Bi2Te2Se, freestanding sheet, +2.4% biaxial strain in its plane / MACE-MPA-0 (machine-learned potential) / elastic strain energy 7.811 meV per atom / mean in-plane 2D stress (positive = tensile) 1.508 N/m
TiNb2CN2 (I4mm) / PET-OMat-S (machine-learned potential) (remark: without LO-TO splitting) / highest optical phonon frequency at Γ 606 cm⁻¹
RuCo2Ni2Si10 (R-3m), -2% biaxial strain in the (0001) plane / SevenNet-0 (machine-learned potential) / average volume per atom 13.3 Å3/atom
GeSSe (P3m1), -1% uniaxial strain along [11-20] / PBE+D3(BJ) / average volume per atom 20.7 Å3/atom
CoSe (P63/mmc), at 4 GPa / vdW-DF-C09 / average volume per atom 14.2 Å3/atom; vs observed: CoSe (P63/mmc) at ambient pressure: volume = 15.12 Å³/atom (diffraction)
AuCuSn8 (C222), -0.5% uniaxial strain along [010] / DFT (PBE) (remark: doubtful: the k-mesh, or the interpolation on it, may be too coarse) / elastic strain energy 0.150 meV per atom / uniaxial stress σ (positive in tension) -0.305 GPa
VWN2 (Pmm2), -1.6% uniaxial strain along [001] / DFT (PBE) / average volume per atom 9.4 Å3/atom
SbFeCTe (Pmn21), on the lattice of RuFeCTe / hybrid DFT (HSE06) / magnetic moment 0.04 μB/atom